Calculated properties

compound & space group & case & measured & functional & cell volume per atom [A^3/atom] \\
\hline
ordered HfS$_{1.5}$Te$_{0.5}$ & No. 156 & - & - & rev-vdW-DF2 & 24.1 \\
Nb$_{7}$Ni & No. 166 & - & - & GFN1-xTB (tight binding) & 18.6 \\
VMoFe$_{2}$As$_{4}$ & No. 6 & - & - & DFT (r2SCAN) & 15.3 \\
NaCdI$_{3}$ & No. 148 & +1% biaxial strain in the (0001) plane & - & vdW-DF2 & 40.1 \\
AgCu$_{7}$ & No. 187 & - & - & GFN1-xTB (tight binding) & 16.0 \\
Nb2Se3 & P21/m & +2.4% biaxial strain in the (100) plane & unstrained Nb2Se3 (P21/m): volume = 20.02 Å³/atom (diffraction) & hybrid DFT (HSE06) & 20.8 \\
TaS2 & P42/mnm & - & TaS2 (Fmm2): volume = 35.06 Å³/atom (diffraction) & r2SCAN+D3(BJ) & 19.9 \\
TeSe$_{2}$ & No. 4 & - & - & r2SCAN+D3(BJ) & 31.2 \\